DFT results

ZnAsP [I2_12_12_1], constrained to the CdAsP lattice by HSE -> calculated E_gap 0.67 eV
PbSrH2O2ClBr [P3m1], uniaxial strain ε = +1.6% along [11-20] by DFT-LDA -> calculated E_gap 2.76 eV
ScNiO3 [Pnma], spins alternating (001) planes by HSE -> calculated E_gap 1.63 eV
Fe2TiSr3O9 [P4/mmm] by DFT-LDA -> calculated E_gap 0.00 eV
ordered In0.25Ga0.75Ni [R-3m], uniaxial strain ε = +4.5% along [11-20] by r²SCAN -> calculated E_gap 0.00 eV
AuSi2 [I4/mmm] by HSE -> calculated E_gap 0.00 eV
Mg5Pd4Pt [P4/mmm] by HSE -> calculated E_gap 0.00 eV
MgVBr6 [R-3], -1.5% biaxial strain in the (0001) plane by GGA-PBEsol -> calculated E_gap 0.00 eV
CdHg3BeTe5 [R3m] by vdW-DF2 -> calculated E_gap 0.00 eV
SrO2 [I4/mmm], [100] axis strained by +2%, remaining dimensions unchanged by HSE -> calculated E_gap 4.51 eV
Pd4Pt2Cu2Co [Imm2] by PBEsol+DMFT -> calculated E_gap 0.00 eV
Au5Pt [P-62m], uniaxial strain ε = -3% along [1-100] by DFT-LDA -> calculated E_gap 0.00 eV
CuV [P4/mmm] by SCAN -> calculated E_gap 0.00 eV
C6H2Cl2O4 [P2_1/c] by rVV10 -> calculated E_gap 0.90 eV
GaGeSb [P-3m1] by HSE -> calculated E_gap 0.00 eV
Mo9TiHf2 [Immm] by HSEsol -> calculated E_gap 0.00 eV
C26H10F2N4S2 [P-1] by r²SCAN+D3(BJ) (remark: doubtful: the cell isn't fully relaxed) -> calculated E_gap 0.49 eV
NbRu2Ni [P4/mmm], -3.6% biaxial strain in the (100) plane, other dimensions held by r²SCAN -> calculated E_gap 0.00 eV
ordered In0.5Al1.5NAs [Cm], under 3 GPa by vdW-DF-cx -> calculated E_gap 0.00 eV
CdO [Fm-3m], [001] axis strained by -4.5%, remaining dimensions unchanged by HSE -> calculated E_gap 0.86 eV; vs experiment: unstrained CdO (Fm-3m): optical gap 2.5 eV (direct)
URh2Sn2 [I4/mmm] by HISS (remark: not the ground state) -> calculated E_gap 0.00 eV
Co4P6N12S [I-43m] by HSE (remark: not the ground state; doubtful: two programs disagree under PBEsol) -> calculated E_gap 4.03 eV
SnCdCu2Se4 [I-4], constrained to the Cu2ZnSnSe4 lattice by HSE -> calculated E_gap 0.84 eV; vs experiment: unstrained SnCdCu2Se4 (stannite, I-42m): band gap 0.94 eV (300 K, direct, average or recommended value)
TaMo3Se6Te2 [P-6m2] by HSE06+D3(BJ) -> calculated E_gap 0.00 eV
CrB-type NbB, (010)-plane biaxial strain: +1% by rev-vdW-DF2 -> calculated E_gap 0.00 eV; vs experiment: unstrained NbB (B_f, Cmcm): band gap 0 eV (a metal, no gap)
β-HgS [F-43m], uniaxial strain ε = -2.4% along [111] by GGA-PBEsol -> calculated E_gap 0.00 eV; vs experiment: HgS (F-43m): optical gap 0.54 eV (film, absorption edge from transmission and reflection)
C6H16O14 [P-1], under 8 GPa by DSH -> calculated E_gap 9.52 eV
SnHfCa3O7 [I4mm] by evGW0@r²SCAN -> calculated E_gap 5.12 eV
LuTlTe2 [P6_3/mmc] by r²SCAN -> calculated E_gap 0.67 eV
A15 Cr3Rh [Pm-3n] by DFT-LDA -> calculated E_gap 0.00 eV; vs experiment: band gap 0 eV (A15, a metal, no gap)
AuKRbBr4 [Pmmm] by MS-PBEl -> calculated E_gap 0.00 eV
andalusite (Al2SiO5), under 16 GPa by evGW@r²SCAN -> calculated E_gap 8.81 eV; vs experiment: Al2SiO5 (andalusite, Pnnm) at ambient pressure: band gap 9.2 eV (300 K, normal-incidence specular reflectance)